Computed values

r²SCAN+rVV10 predicts that Pb3O2(CO3) (Pnma) has a cell volume per atom of 15.9 Å^3/atom. Experiment gives it a volume of 16.12 Å³/atom (diffraction).
DFT-r2SCAN predicts that CuCdSb (F-43m) has a ρ(300 K) for 8 nm × 8 nm wire from r2SCAN of 30.9 μΩ·cm.
r²SCAN+rVV10 gives CsCdSbSe3 (Cc) a net magnetic moment μ of 0.00 μB per atom.
r²SCAN+rVV10 predicts that hexagonal Cu2La2I (P63/mmc) has a cell volume per atom of 27.1 Å^3/atom.
DFT-r2SCAN predicts that tetragonal Zn2Mg2KAs3 (P-4m2) has a calculated electronic band gap of 1.18 eV.
DD-RSH-CAM with spin-orbit coupling gives rhombohedral Cd4KP3 (R-3m) a calculated electronic band gap of 0.62 eV.
r²SCAN+rVV10 gives orthorhombic ZnCsCl3 (Amm2) a potential well depth ΔE of the polar state of 29.8 meV/atom and a polarisation reversal barrier of 37.3 meV/atom.
r²SCAN+rVV10 gives rhombohedral antimony(III) iodide an effective hole mass mh* along the direction of largest mass of 2.68 m₀, a vertical energy spacing from the valence band edge to the next band below of 0.52 eV, a minimum interband spacing to the next-higher band over near-edge electron states of 0.01 eV, a smallest separation ΔE_min to the next band for near-edge hole states of 0.12 eV and a mean effective mass m* of the heavier charge carrier of 2.16 m₀.